Computed values

[r²SCAN+rVV10] Y₄SiSb₂ (#122): field gradient Vzz (Y) = -1.98 ×10²¹ V/m², field gradient's asymmetry (Y) = 0.75, field gradient Vzz (Sb) = 8.56 ×10²¹ V/m², field gradient's asymmetry (Sb) = 0.84
[r²SCAN] DyIr₃B₂ (#191): quadrupole coupling size (B) = 0.304 MHz, highest NQR line (B) = 0.152 MHz
[r²SCAN + spin-orbit coupling] LaCo₅ (#74): orbital moments (spins along a, La) = -0.028 μB, orbital moments (spins along b, La) = -0.022 μB
[r²SCAN] glassy FeB (atomic ratio Fe:B = 66:34) (remark: a learned potential made the glass): Young's modulus = 214.342 GPa
[r²SCAN+rVV10 with HSE06 band edges] monoclinic Ag₂SiS₃(001) on top of cubic BP(100): valence offset (film less substrate) = -1.12 eV, conduction offset (film less substrate) = -0.55 eV
[r²SCAN with HSE06 band edges] barium trimolybdate (BaMo₃O₁₀) (#14), Mn_Mo center, 4e (0.35, 0.63, 0.41) (remark: further charges may be stable): classical barrier to nonradiative capture (electron capture at charge +1) = 0.31 eV
[r²SCAN] MoN on diamond(001): interface energy = 1.63 J/m²
[HSE] ordered CdTe₀.₇₅Se₀.₂₅ (#25), V_Cd center, crystallographic site 1a located at 0, 0, 0 (remark: further charges may be stable): transition level above valence band (+2/0) = 0.30 eV
[r²SCAN with HSE06 band edges] barium germanate (BaGeO₃) (#19), Cl_O center, Wyck. 4a, frac. coords. 0.24 0.62 0.68, most defect-favoring growth limit: formation energy with Fermi level at valence band top (charge +1) = -1.67 eV
[r²SCAN+rVV10] TeS (P1): rms displacement along one axis at 298 K (Te) = 0.134 Å, rms displacement along one axis at 298 K (S) = 0.145 Å
[r²SCAN] Ti₂CrIr₂AuAl₂ (#115), 197Au Mössbauer spectrum: quadrupole splitting (Au) = 0.28 mm/s, field gradient Vzz (Au) = 2.66 ×10²¹ V/m², field gradient's asymmetry (Au) = 0.00
[r²SCAN] Sr₂CaGa (#82): quadrupole coupling size (Ga) = 12.6 MHz, highest NQR line (Ga) = 6.81 MHz
[r²SCAN + spin-orbit coupling] Y5Co3 (I4/mcm): magnetic anisotropy constant = -0.069 MJ/m³, magnetic anisotropy energy = -0.027 meV per magnetic atom
[r²SCAN] TaNbCrMn (#99): magnon bandwidth = 633 meV
[r²SCAN+U] Ta3W(PO4)6 (R3), at 300 K: lattice thermal conductivity = 1.7 W/(m K), isotopically pure lattice thermal conductivity = 1.7 W/(m K), lattice thermal conductivity in 100 nm grains = 1.4 W/(m K), lattice thermal diffusivity = 0.93 mm²/s, heat capacity weighted anharmonic linewidth percent of frequency = 2.3
[r²SCAN] BaYPt₂ (#123): field gradient Vzz (Pt) = -3.81 ×10²¹ V/m², field gradient's asymmetry (Pt) = 0.00
[r²SCAN] CrRh₅Pt₂ (#139): mean spins by Hirshfeld partitioning (Cr) = 2.49 μB
[G₀W₀@HSE06] Ba₂ZnV₂O₈ (#14), geometry: r2SCAN: calculated band gap = 6.08 eV
[r²SCAN with HSE06 band edges] La3ONS2 (C2/m), F on S's site, site 4i at 0.37 0 0.52, in the growth that favours it most (remark: further charges may be stable): formation energy with Fermi level in mid gap = -0.28 eV
[r²SCAN + spin-orbit coupling] CrSbS3 (P21/m): orbital moments (spins along [1 0 0.83], Cr) = -0.016 μB, orbital moments (spins along [1 0 0.83], Sb) = -0.002 μB, orbital moments (spins along [1 0 −0.63], Cr) = -0.017 μB, orbital moments (spins along [1 0 −0.63], Sb) = -0.004 μB
[HSE] BiCu₂NpO₂S₂ (#99): calculated least direct gap = 1.17 eV
[r²SCAN] Pb–InAlAs₂(001) interface: interface energy = 0.51 J/m²
[r²SCAN] MgSiAsP (#24): rms displacement along one axis at 298 K (Mg) = 0.110 Å, rms displacement along one axis at 298 K (Si) = 0.085 Å, rms displacement along one axis at 298 K (As) = 0.090 Å, rms displacement along one axis at 298 K (P) = 0.090 Å
[G0W0 and the Wannier-Mott model, for the lowest exciton, which may be dark or indirect] cobalt diphosphide (CoP₂) (#14), geometry: r2SCAN (remark: with the binding by the Wannier–Mott model): calculated optical gap = 0.79 eV; vs measured: band gap 0.34 eV (powder, temperature dependence of resistivity)